Calculated properties

Crystal	Symmetry	System	Method	Remark	Result	experiment
C2NbTl	P63mc	-	MACE-MPA-0+D3(BJ) (machine-learned potential)	-	Voigt–Reuss–Hill shear modulus 22.50 GPa; Hill-averaged Young's modulus 61.26 GPa; C11 122.4 GPa; C12 47.60 GPa; C13 46.23 GPa; C33 136.9 GPa	-
ordered In0.5Al0.5YN2	P3m1	-0.5% biaxial strain in the (0001) plane	DFT (LDA)	doubtful	directional harmonic mean hole mass ⟨1/m_h*⟩⁻¹ 0.457 m0	-
hexagonal Laves phase Fe2Nb	-	+2% biaxial strain in the (0001) plane, other dimensions held	WC	-	net spin moment 0.81 Bohr magnetons per atom	-
cubic barium zirconium oxide	Pm-3m	-	GW (G₀W₀@PBE)	-	calculated VBM–CBM gap 4.71 eV	band gap = 4.74 eV (cubic perovskite, UV-visible transmittance)
rocksalt chromium(III) nitride	Fm-3m	-	DFT-PBEsol	not the ground state	near-Fermi-level density of states (DOS, window half-width ≈ 0.2 eV) 1.243 states/eV per atom; average band velocity magnitude at E_F 2.419 10⁵ m/s; spin polarisation of the electronic states near the Fermi level 57.30 %; Voigt–Reuss–Hill shear modulus 98.47 GPa; Hill-averaged Young's modulus 255.6 GPa; C11 441.3 GPa	Young's modulus = 400 GPa (298 K); CrN (Fm-3m): C11 = 540 GPa (film, X-ray diffraction strain analysis of a polycrystalline coating)
B3Co4	C2/c	+3% biaxial strain in the (100) plane	DFT-PBEsol	-	near-Fermi-level density of states (DOS, window half-width ≈ 0.4 eV) 0.956 states/eV per atom; spin polarisation of the electronic states near the Fermi level -23.50 %; maximum site-projected spin moment 0.353 μB	-
SSe2Zn3	P3m1	-	GLLB-SC	-	m_e* 0.15 m0	-
ordered AlP0.5As0.5	R-3m	+2% biaxial strain in the (0001) plane	GFN1-xTB (tight binding)	-	energy difference ΔE with respect to the unstrained lattice 5.534 meV/atom; average of the two in-plane principal stresses (tension taken as positive) 2.607 GPa	-
Li3TaO4	Pmn21	+0.5% uniaxial strain along [001]	DFT (r2SCAN)	-	average volume per atom 11.2 Å3/atom	unstrained Li3TaO4 (C2/c): volume = 9.39 Å³/atom (diffraction)
La2RuTiO6	R-3	-	LDA (VWN)	-	calculated E_g (direct) 0.918 eV	-
VFeO2F2	Pmc21	-	PBE+U	-	maximum site-projected spin moment 4.280 μB	-
As3Ca2Cd3	P4mm	-	SevenNet-0 (machine-learned potential)	doubtful: it relaxed to a cell whose proportions differ from the given one's by over 8%	average volume per atom 23.8 Å3/atom	-
H2NiO5S	C2/c	+2% uniaxial strain along [001], other dimensions held	DFT (LDA)	-	net spin moment 0.22 Bohr magnetons per atom	-
In2ScAlO6	P-6m2	-	B3LYP	-	calculated E_g (direct) 4.501 eV	-
ordered Ge2.5Si0.5N4	Pm	-	DFT-PBE	-	average volume per atom 12.5 Å3/atom	-
TiGe	Fm-3m	-	DFT (LDA)	without LO-TO splitting	highest-frequency Γ mode without LO–TO splitting 310 cm^-1	-
tetragonal zirconium trialuminide	-	+3% biaxial strain in the (001) plane	DFT-PBE	-	near-Fermi-level density of states (DOS, window half-width ≈ 0.2 eV) 0.309 states/eV per atom; energy difference ΔE with respect to the unstrained lattice 22.70 meV/atom; average of the two in-plane principal stresses (tension taken as positive) 6.470 GPa	-
CSi5	I-4m2	-	DFT-PBEsol	-	near-Fermi-level density of states (DOS, window half-width ≈ 0.2 eV) 0.066 states/eV per atom	-
Ge4Na2Ni3Pd3	P6/mmm	-1% uniaxial strain along [0001]	DFT-PBE	-	unit-cell edge length a 5.588 Å; unit-cell parameter c 7.444 Å; ρ 6.861 g/cc; nearest-neighbor distance averaged over all atoms 2.563 Å; smallest first-neighbour distance of germanium 2.380 Å; longest Ge–X distance (X = first-shell neighbor) 2.548 Å	-
GaSiV6	Pm-3	-	DFT-PBE	-	near-Fermi-level density of states (DOS, window half-width ≈ 0.2 eV) 1.579 states/eV per atom; spin polarisation of the electronic states near the Fermi level -11.45 %; maximum site-projected spin moment 0.178 μB	-
ordered Hf0.25Ti0.75O2	Cmmm	+3% biaxial strain in the (100) plane, other dimensions held	GFN1-xTB (tight binding)	-	m_e* 1.65 m0	-
2H-copper indium oxide	P63/mmc	-	DFT (LDA)	-	unit-cell edge length a 3.277 Å; unit-cell parameter c 11.43 Å; ρ 6.574 g/cc; nearest-neighbor distance averaged over all atoms 1.894 Å	-
cubic Laves phase Al2Lu	-	-	DFT-PBEsol	-	average volume per atom 18.9 Å3/atom	-
HfNb3N4	R-3m	-	DFT-PBEsol	-	near-Fermi-level density of states (DOS, window half-width ≈ 0.2 eV) 0.395 states/eV per atom	-
NbMo	R-3m	-	DFT-PBEsol	-	average volume per atom 16.7 Å3/atom	-
Ba3ZrSn2O9	Cmmm	-	SevenNet-0 (machine-learned potential)	-	average volume per atom 14.9 Å3/atom	-
Al2B3N4P	R3m	-	DFT (LDA)	-	near-Fermi-level density of states (DOS, window half-width ≈ 0.2 eV) 0.063 states/eV per atom	-
WC-type niobium(III) nitride	-	+2.25% biaxial strain in the (0001) plane	DFT-PBEsol	-	unit-cell edge length a 3.000 Å; unit-cell parameter c 2.833 Å; ρ 8.041 g/cc; nearest-neighbor distance averaged over all atoms 2.237 Å; smallest first-neighbour distance of niobium 2.237 Å; longest Nb–X distance (X = first-shell neighbor) 2.237 Å	unstrained NbN (NaCl type, Fm-3m): density = 8.4 g/cm³; unstrained NbN (WC type, P-6m2): a = 2.95 Å (Nb-rich limit of homogeneity range)
TiMoSe4	P-6m2	-0.75% uniaxial strain along [0001]	PBE+D3(BJ)	-	average volume per atom 20.2 Å3/atom	-
Ag4GaSiV2	R-3m	-	DFT (LDA)	-	near-Fermi-level density of states (DOS, window half-width ≈ 0.2 eV) 0.988 states/eV per atom; spin polarisation of the electronic states near the Fermi level 67.56 %; maximum site-projected spin moment 2.326 μB	-
ordered Bi2S1.5Te1.5	-	freestanding sheet, +3% uniaxial strain in its plane, at right angles to a shortest lattice vector	DFT-PBE	-	directional harmonic mean hole mass ⟨1/m_h*⟩⁻¹ 0.679 m0	-
27R-carborundum	-	-0.5% biaxial strain in the (0001) plane	DFT-PBEsol	-	ε_zz (z normal to the (0001) plane) 0.106 %	-